Calculated properties

compound; space group; system; method; remark; theoretical band gap [eV]; measured
CaTi2Ir3; P4/mmm; -; PBEsol; -; 0.00; -
Ba₂O; P4/nmm, tetragonal; -; vdW-DF2; -; 0.00; -
CsSnBr₃; I4/mcm, tetragonal; using the CsPbBr₃ cell parameters; r²SCAN; -; 0.93; -
MgSnPSb; I2₁2₁2₁, orthorhombic; -; OFR2; -; 0.59; -
Cs3Ag2Cl2Br3; I4/mmm; -1% uniaxial strain along [110]; r2SCAN+SOC; -; 2.71; -
NaLiSe; F4̄3m, cubic; -; B3PW91; -; 3.85; -
Hf₂PtSe₃STe₂; Cm, monoclinic; +3% biaxial strain parallel to (001); LDA; -; 0.17; -
InGa7As8; R3m; on the lattice of InGa7P8; HSE12s; -; 1.41; -
InGaAl₂Sb₂As₂; Cm, monoclinic; -; DD-r2SCANH; -; 0.96; -
CaThI₂Br₄; C2, monoclinic; -; HSE06+D3(BJ); -; 4.05; -
BaCaAg2As2; P-3m1; +2% biaxial strain in the (11-20) plane; HSE06; -; 0.31; -
zinc blende InP; -; -; mBEEF; -; 1.15; band gap 1.34 eV (298 K)
BaAg₂SnS₄; I222, orthorhombic; uniaxial strain ε = -2.4% along [010]; TASK; -; 1.49; unstrained BaAg2SnS4 (orthorhombic, I222): band gap 1.77 eV (single crystal)
Rb₂Ag₂SeTe; P6̄m2, hexagonal; -; N12; -; 0.00; -
GaAl₂As₃; I4̄m2, tetragonal; uniaxial strain ε = -1% along [001]; GLLB-SC; -; 2.13; -
VF₂Cl₂; P2/c, monoclinic; at 3 GPa; HSE06+D3(BJ); -; 1.90; -
TiSi2-type TiGe₂; -; (001) plane strained biaxially by +1%, remaining dimensions unchanged; PBEsol+DMFT; -; 0.00; unstrained TiGe2 (Fddd): band gap 0 eV (metallic, no gap)
CuPtNiAl3; P4mm; -; HSE06; -; 0.00; -
Cu₂HgSiSe₂Te₂; C2, monoclinic; -; HISS+SOC; -; 1.17; -
MnCr₂Te₄; P1̄, triclinic; -; HSE06; doubtful; 0.54; -
ZrSn₂C₃; Imm2, orthorhombic; -; GW (G0W0@r2SCAN); -; 1.56; -
TeSeO₆; R32, rhombohedral; 2/2 SL; HSEsol; -; 2.40; -
LaAlSe₂; P2₁, monoclinic; using the LaGaSe₂ cell parameters; PBEsol; -; 0.17; -
NaI₂; C2/m, monoclinic; -; LDA; -; 1.63; -
MnCoNiSn; F4̄3m, cubic; using the MnCoNiAl cell parameters; HSE06; -; 0.00; -
SrCoSi6; P4/mmm; on the lattice of SrCoAl6; HSE06; -; 0.00; -
montroydite (HgO); -; -; r²SCAN; -; 1.63; band gap 1.9 eV (powder)
ZrTeS4; P2/m; -; HSE06+D3(BJ); -; 1.30; -
TaCo₂Al; P4/mmm, tetragonal; -; r2SCAN+rVV10; -; 0.00; -
ReCrB₂; Amm2, orthorhombic; -; HISS; -; 0.00; -
S; Cmme, orthorhombic; at 2 GPa; HSE06+D3; -; 1.53; S (native sulfur, Fddd) at ambient pressure: band gap 2.6 eV (approximate)
LiAgGa₂Se₄; I4̄, tetragonal; -; HSE06; -; 2.30; Li0.5Ag0.5GaSe2 (alloy, I-42d): band gap 2.2 eV